Cs3AlP2 (P21/c): theory against experiment

Volume: calculated: r²SCAN+rVV10 37.32 Å³/atom | experiment: 37.80 Å³/atom (diffraction)